| compound | symmetry | case | functional | result | experiment |
|---|---|---|---|---|---|
| Sr2ZrTiO6 | I4/m | Ba substituting for Sr, 1 in 6 | r2SCAN | unit-cell edge length a 5.682 angstrom; c lattice constant 8.122 angstrom; average bond length at the dopant site (12 nearest neighbors) 2.881 angstrom; atomic volume change ΔΩ/Ω_0 1.225 % | - |
| BaSrBi | Imm2 | - | PBE | unit-cell edge length a 5.257 angstrom; cell parameter along the b axis 5.291 angstrom; c lattice constant 18.69 angstrom; density 5.544 g cm⁻³; nearest-neighbor distance averaged over all atoms 3.537 angstrom; shortest interatomic distance 3.493 angstrom | - |
| Sn3STe2 | P-3m1 | bismuth substitutional on tin (next to 6 Te), substitution level 1/12 | PBE | unit-cell edge length a 4.419 angstrom; c lattice constant 10.73 angstrom; average bond length at the dopant site (6 nearest neighbors) 3.198 angstrom; atomic volume change ΔΩ/Ω_0 0.952 % | - |
| A15 Ta3Au | Pm-3n | zinc substitutional on gold, 25% Zn doping | PBEsol | unit-cell edge length a 5.162 angstrom; average bond length at the dopant site (12 nearest neighbors) 2.791 angstrom; atomic volume change ΔΩ/Ω_0 -0.588 % | - |
| MoAl5 | P6322 | - | r2SCAN | unit-cell edge length a 4.868 angstrom; c lattice constant 8.831 angstrom | a = 4.912, c = 8.86 Å (diffraction) |
| BiVSe4 | P2/m | - | PBE+D3(BJ) | unit-cell edge length a 5.524 angstrom; cell parameter along the b axis 3.633 angstrom; c lattice constant 6.940 angstrom; density 6.878 g cm⁻³; angle between the a and c axes of the conventional cell 93.58 deg; mean interlayer spacing ⟨d⟩ 5.513 angstrom | - |
| CrSBr | Pmmn | - | rev-vdW-DF2 | unit-cell edge length a 3.521 angstrom; cell parameter along the b axis 4.708 angstrom; c lattice constant 7.978 angstrom; density 4.117 g cm⁻³; nearest-neighbor distance averaged over all atoms 2.422 angstrom; mean interlayer spacing ⟨d⟩ 7.978 angstrom | a = 3.5, b = 4.78 Å (FeOCl-type layered, powder, X-ray pair distribution function refinement, on the paper's own axes), density = 4.099 g/cm³ (single crystal, 294 K, X-ray density, single-crystal X-ray diffraction) |
| thorium oxyselenide | P4/nmm | - | r2SCAN | unit-cell edge length a 4.039 angstrom; c lattice constant 7.069 angstrom; density 9.418 g cm⁻³; nearest-neighbor distance averaged over all atoms 2.647 angstrom; average distance from Se to its 13 nearest neighbors 3.269 angstrom | a = 4.038, c = 7.019 Å (PbFCl type, X-ray diffraction), density = 9.49 g/cm³ (PbFCl type, X-ray density, X-ray diffraction) |
| PbGe | F-43m | - | PBE | unit-cell edge length a 6.424 angstrom; density 7.011 g cm⁻³; nearest-neighbor distance averaged over all atoms 2.782 angstrom; average distance from Pb to its 4 nearest neighbors 2.782 angstrom | - |
| GaAl2N3 | P3m1 | Si substituting for Ga, 1 in 4 | PBEsol | unit-cell edge length a 3.107 angstrom; c lattice constant 7.595 angstrom; average bond length at the dopant site (4 nearest neighbors) 1.783 angstrom; atomic volume change ΔΩ/Ω_0 -1.773 % | - |
| AlSb | Cmc21 | Te substituting for Sb, under +0.5% of biaxial strain in the (11-20) plane, 25% Te | PBEsol | unit-cell edge length a 4.440 angstrom; cell parameter along the b axis 7.570 angstrom; c lattice constant 7.196 angstrom; average bond length at the dopant site (4 nearest neighbors) 2.719 angstrom; atomic volume change ΔΩ/Ω_0 2.426 % | - |
| rutile-type nickel(II) fluoride | - | - | PBE | unit-cell edge length a 4.714 angstrom; c lattice constant 3.094 angstrom | a = 4.65, c = 3.08 Å (rutile) |